DFT results

CaCu2P2 [P4/nmm, tetragonal], neutral copper vacancy (VCu) (4-fold site), 30-atom cell, from the pure elements by PET-OMat-S (machine-learned potential) => formation energy 0.9 eV
MnCuGa [P-6m2, hexagonal], (11-20)-oriented surface, 8.1 Å film by HSE06 hybrid DFT (remark: doubtful) => work function 4.5 eV
Au3Cu2 [C2/m, monoclinic] by r2SCAN meta-GGA => density of states within about 0.2 eV of the Fermi level 0.268 states/eV per atom
La3PdCu3 [C2], Lu substituting for La (12-fold site), 1 in 15 by SOGGA11 (remark: doubtful: it includes the strain energy of another functional's geometry) => substitution energy -0.2 eV
Pd2InSb [P-6m2, hexagonal], bismuth at the antimony position (BiSb), 1 in 8 by PET-MAD-S 1.6 (machine-learned potential) => substitution energy 0.4 eV
ScGeSb3Te7 [P3m1, trigonal], zinc at the antimony position (ZnSb) (site 3 of 3), 1 in 9 by HSE06 hybrid DFT => calculated widest gap near the Fermi level 0.565 eV, calculated gap between filled and empty levels 0.000 eV
Ta4PdIr11 [Amm2], close pair by MACE-MPA-0 (machine-learned potential) => interaction energy of the pair (negative for attraction) -0.065 eV
Hf4GeSi [P4/mcc, tetragonal], vanadium at the hafnium position, 1 in 16 by r2SCAN meta-GGA => lattice constant a 6.529 Å, lattice constant c 5.218 Å, mean distance from the doped site to its 15 nearest neighbours 3.139 Å, change in volume per atom -1.736 %
Ta2NbV3N6 [P-6], neutral Ta vacancy (site 2 of 2), 36-atom cell, from the pure elements by HSE06 hybrid DFT (remark: doubtful: it includes the strain energy of another functional's geometry) => formation energy 5.4 eV
Y3Sc4N7 [R-3m], neutral Sc-on-Y antisite (site 2 of 2), 42-atom cell, from the pure elements by GGA-PBEsol (remark: doubtful: it relaxed to a cell whose proportions differ from the given one's by over 8%) => formation energy -0.4 eV
TiNb4WC4 [P-1, triclinic], neutral niobium vacancy (VNb) (site 2 of 2), 30-atom cell by GGA-PBEsol => density of states within about 0.4 eV of the Fermi level 0.405 states/eV per atom
Cd3SeTe2 [Cc, monoclinic], (010)-oriented surface, 13.5 Å film by HISS => electron affinity 3.9 eV
Sc2Au2Zn3 [C2/m, monoclinic], (100)-oriented surface, 4.4 Å film by r2SCAN meta-GGA => density of states within about 0.2 eV of the Fermi level 0.665 states/eV per atom
TiNbSi4 [C2/m, monoclinic], (001)-oriented surface, 14.3 Å film by PBEsol+DMFT => largest lasting moment of a d shell in the paramagnet 0.177 μB, largest instantaneous moment of a d shell 1.740 μB, mass enhancement of the quasiparticles 1.096
CaMgAsO4F [C2/c, monoclinic] by HSE06 hybrid DFT => lattice constant a 6.723 Å, lattice constant b 8.949 Å, lattice constant c 7.119 Å; vs observed: a = 6.691, b = 8.958, c = 7.577 Å (powder X-ray diffraction, on the paper's own axes)
FeCo4Ni [P3m1, trigonal], (11-20)-oriented surface, 3.7 Å film by r2SCAN meta-GGA (remark: doubtful: the cells may differ in a second way, such as a distortion that only some of them made, so their differences needn't come from the stated change) => magnetic moment 2.0 μB per atom
Cu3ScIn2O6 [C2/m] by GGA-PBEsol => shear modulus (Hill average) 37.72 GPa, Young's modulus (Hill average) 103.7 GPa, highest zone-centre vibration of the computed cell 665.0 cm⁻¹, energy of mixing from CuInO2 and CuScO2 in the R-3m structure 22.63 meV/atom, Poisson's ratio (Hill average) 0.374, longitudinal speed of sound in a polycrystal 5.673 km/s
Fe4Ir4Mn4Al3Ga [P-43m, cubic] by GGA-PBEsol => volume 13 Å³ per atom
MgCd7Te8 [Fmm2, orthorhombic], arsenic at the tellurium position (AsTe) (site 1 of 4), 1 in 24 by r²SCAN-L => calculated widest gap near the Fermi level 1.192 eV, calculated gap between filled and empty levels 0.000 eV
Ta4NbC5, (001) film, about 9 Å thick by HISS => work function 3.4 eV
Mn2CoAl [F-43m, cubic], platinum at the aluminum position (PtAl), 1 in 8 by r2SCAN meta-GGA (remark: doubtful: the moment doesn't fit the electron count, so bands are partly filled on this k-mesh) => net spin moment of the cell 65.29 μB, largest spin moment on one atom 3.652 μB
TaNb2 [I4/mmm, tetragonal] by r²SCAN+SOC => calculated band gap 0.0 eV
Fe4IrAl5 [P4/mmm, tetragonal], (110)-oriented surface, 8.2 Å film by HSE06 hybrid DFT (remark: doubtful: it includes the strain energy of another functional's geometry) => surface energy 1.1 J/m²
Sc2AsTe [R-3m, rhombohedral], (10-10)-oriented surface, 11.3 Å film by HSE06 hybrid DFT => calculated band gap 0.0 eV